## Y2Ru3Pt in R-3m
GGA-PBEsol results
remark: without LO-TO splitting
highest optical phonon frequency at Γ: 258 cm⁻¹

## BaPdZn2Ge in Imm2, at 2 GPa
PET-MAD-S 1.6 (machine-learned potential) results
remark: without LO-TO splitting
highest optical phonon frequency at Γ: 212 cm⁻¹

## monoclinic scandium(III) selenide (Sc2Se3) in C2/m, #12
GGA-PBEsol results
remark: doubtful
static dielectric constant: 26

## tetragonal tristrontium aluminate (Sr3Al2O6) in I4/mmm, #139
LDA results
remark: doubtful: it includes the strain energy of another functional's geometry
ΔEf: -3.3 eV per atom
experiment: Sr3Al2O6 (Pa-3): formation enthalpy = -844.79 kcal/mol (298 K)

## NbS2IBr in P-1
HSE06+D3(BJ) results
ΔEf: -1.1 eV per atom

## gamma2′-AuCd, using the ZrAu cell parameters
r²SCAN results
nearest-neighbor distance averaged over all atoms: 2.954 Å
average Cd-site bond length (12 nearest neighbors): 3.031 Å

## tetragonal strontium plumbate (SrPbO3) in I4/mcm, #140
MACE-MPA-0 (machine-learned potential) results
ΔEf: -1.9 eV per atom
experiment: SrPbO3 (Pnma): formation enthalpy = -949.4 kJ/mol (powder, 298.15 K, isoperibol solution calorimetry in 6M HCl)

## trigonal SnCSi in P3m1, #156
r²SCAN results
softest optical mode frequency at q = 0 (negative if unstable): 54.34 cm⁻¹